First-principles data

When antifluorite Rb2S (+0.75% uniaxial strain along [001]) is calculated with PET-MAD-S 1.6 (machine-learned potential), the strain energy is 0.166 meV per atom and the applied uniaxial stress (σ > 0 for tension) is 0.188 GPa. When NbMo2 in I4/mmm, tetragonal is calculated with LDA, the softest optical mode frequency at q = 0 (negative if unstable) is 194.2 cm-1. When ZnO is calculated with r²SCAN, the mh* (harmonic average over directions) is 0.560 mₑ. Experimentally, it has a hole mass of 0.59 m_e (overall value). We ran PET-OMat-S (machine-learned potential) on IrRhAg2 in P3m1, trigonal and found that its B0 is 158 GPa. We ran PBE on InAlN2 in P3m1, trigonal (+1.6% biaxial strain in the (0001) plane, other dimensions held) and found that its theoretical E_gap is 0.86 eV. Measurements on Al0.5In0.5N (alloy, wurtzite, P63mc) find an optical gap of 2.56 eV (film, sputtered on sapphire, degenerate n-type 10^20-10^21 cm-3, Burstein-Moss shifted). When MgCdS2 in P3m1, trigonal (-1.5% uniaxial strain along [0001]) is calculated with PBEsol, the softest optical mode frequency at q = 0 (negative if unstable) is 59.46 cm-1, the directionally averaged lattice thermal conductivity κL at 300 K is 11.57 W m⁻¹ K⁻¹, the in-plane (⊥ c) lattice thermal conductivity at 300 K is 12.89 W m⁻¹ K⁻¹, the c-axis lattice thermal conductivity at 300 K is 8.924 W m⁻¹ K⁻¹ and the average κL at 300 K (isotopically pure) is 11.96 W m⁻¹ K⁻¹. We ran PET-OMAD-S (machine-learned potential) on ScInN2 in P-4m2, tetragonal (remark: without LO-TO splitting) and found that its highest optical phonon frequency at Γ is 586 cm-1. We ran optB86b-vdW on rock-salt ScS (+2.4% uniaxial strain along [001]) and found that its DOS within ~0.2 eV of EF is 0.527 states/eV per atom, its average Fermi velocity is 7.148 10⁵ m/s, its direction-averaged Drude plasma frequency is 6.662 eV, its intraband plasma energy for polarisation parallel to the basal plane is 6.747 eV, its c-axis unscreened plasma energy is 6.487 eV and its mean ρ0 × λ over crystal directions is 8.515 10⁻¹⁶ Ω m². When KTaO3 in Pm-3m, cubic is calculated with LDA, the electron effective mass m* is 0.38 mₑ. In experiments on KTaO3 (Pm-3m), the electron mass is 0.69 m_e (perovskite). When InAlSb2 in P-4m2, tetragonal (-2.25% biaxial strain in the (001) plane) is calculated with GW (G0W0 from PBE), the theoretical E_gap is 1.03 eV. When L10 NiCu in P4/mmm, tetragonal is calculated with PBEsol, the cell volume per atom is 10.8 A^3/atom. When antifluorite Na2Se is calculated with GW (G0W0 from PBEsol), the theoretical direct band gap is 3.565 eV. When VNb2CN2 in P-6m2, hexagonal is calculated with PBEsol, the formation energy is -0.92 eV per atom. When CdZnSe2 in P-4m2, tetragonal (-3% uniaxial strain along [001], other dimensions held) is calculated with PBEsol, the strain energy is 5.883 meV per atom. We ran r²SCAN on Ca2ZnAs2 in I4/mmm, tetragonal and found that its crystallographic density Dx is 3.484 g/cm^3, its mean distance to the closest neighbouring atom is 2.547 Å, its lattice constant a is 4.266 Å, its c is 15.47 Å and its avg. 1NN shell distance (As site) is 2.276 Å. We ran PBE+D3(BJ) on 1T-SnS2 and found that its lattice constant a is 3.671 Å, its c is 5.794 Å, its crystallographic density Dx is 4.489 g/cm^3 and its mean distance to the closest neighbouring atom is 2.585 Å. When it is measured, a = 3.646, c = 5.88 Å (CdI2 type) and the density is 4.5 g/cm³ (hexagonal). When ScAlN2 in R-3m (+2.25% shear strain between [0001] and [11-20]) is calculated with PET-OMAD-S+D3(BJ) (machine-learned potential), the strain energy is 2.177 meV per atom and the σ_shear is 3.275 GPa. When TaNbIr6 in Fm-3m, cubic is calculated with LDA, the cell volume per atom is 14.4 A^3/atom. When zinc-blende CdS in F-43m is calculated with PBE, the B0 is 54 GPa. In experiments on CdS (P63mc), the bulk modulus is 62 GPa. When K2PdC2 in P-3m1, trigonal is calculated with PET-OMAD-S (machine-learned potential), the C44 is 5.32 GPa and the VRH Poisson's ratio is 0.312. We ran PBEsol on LaSF in P4/nmm, tetragonal (+3% biaxial strain in the (001) plane, other dimensions held) and found that its strain energy is 21.30 meV per atom and its mean biaxial stress (tension positive) is 6.038 GPa. When Li2O in Fm-3m, cubic is calculated with PBEsol, the lattice constant a is 4.586 Å, the crystallographic density Dx is 2.058 g/cm^3, the mean distance to the closest neighbouring atom is 1.986 Å and the mean separation ⟨d⟩ between lithium and its 4 closest neighbors is 1.986 Å. Experimentally, Li2O (Fm-3m) has a = 4.611 Å (anti-fluorite, 298 K) and a density of 2 g/cm³ (293 K). When zinc-blende CdSe (+1.6% biaxial strain in the (001) plane) is calculated with PBE, the theoretical E_gap is 0.50 eV. Experiment gives unstrained CdSe (zincblende, F-43m) a band gap of 1.7 eV (300 K). We ran r²SCAN on TaWN2 in Imm2, orthorhombic and found that its cell volume per atom is 10.5 A^3/atom. When MgGeN2 in P3m1, trigonal (+3% biaxial strain in the (0001) plane) is calculated with r²SCAN (remark: doubtful: the gap is so narrow that the bands may be inverted), the mh* (harmonic average over directions) is 0.340 mₑ. We ran PBEsol on cubic Li3Bi and found that its theoretical E_gap is 0.40 eV. When it is measured, the band gap is 0.7 eV (thermal gap). We ran PBEsol on ThCr2Si2-type ScCo2Si2 (remark: without LO-TO splitting) and found that its highest optical phonon frequency at Γ is 492 cm-1. When Cu3Au-type PtCu3 (at 9 GPa) is calculated with PW91 (remark: doubtful), the DOS within ~0.2 eV of EF is 0.429 states/eV per atom and the average Fermi velocity is 5.527 10⁵ m/s. When L12 Ti3Al in Pm-3m, cubic is calculated with LAK, the DOS within ~0.4 eV of EF is 1.126 states/eV per atom and the alloy formation energy referenced to the Fm-3m phases of aluminum and titanium is -311.4 meV per atom. We ran PBEsol on zinc-blende CuCl and found that its cell volume per atom is 18.6 A^3/atom. In the lab, it shows a volume of 19.90 Å³/atom (diffraction). We ran MS2 on GaAs (-4.5% biaxial strain in the (001) plane, other dimensions held) and found that its theoretical direct band gap is 1.550 eV. When unstrained GaAs (cubic, F-43m) is measured, the band gap is 1.4 eV (298 K). When Nb6InSn in Pm-3, cubic is calculated with MS2, the formation energy is -0.16 eV per atom.